1. K2BaMnV2O8 (P-3m1), -2% biaxial strain in the (11-20) plane: DFT-r2SCAN atomic volume 14 Å3/atom [experimental value: unstrained K2BaMnV2O8 (P-3m1): volume = 15.02 Å³/atom (293 K, diffraction)]
2. CrTi2 (I4/mmm), (001)-plane biaxial strain: -3%: DFT-r2SCAN atomic volume 15 Å3/atom
3. ordered Hg0.4Mg0.6S0.8Se0.2 (I-4m2): MACE-MPA-0 (machine-learned potential) atomic volume 26 Å3/atom
4. C5H6N4S (P21): r²SCAN+D3(BJ)-ATM atomic volume 11 Å3/atom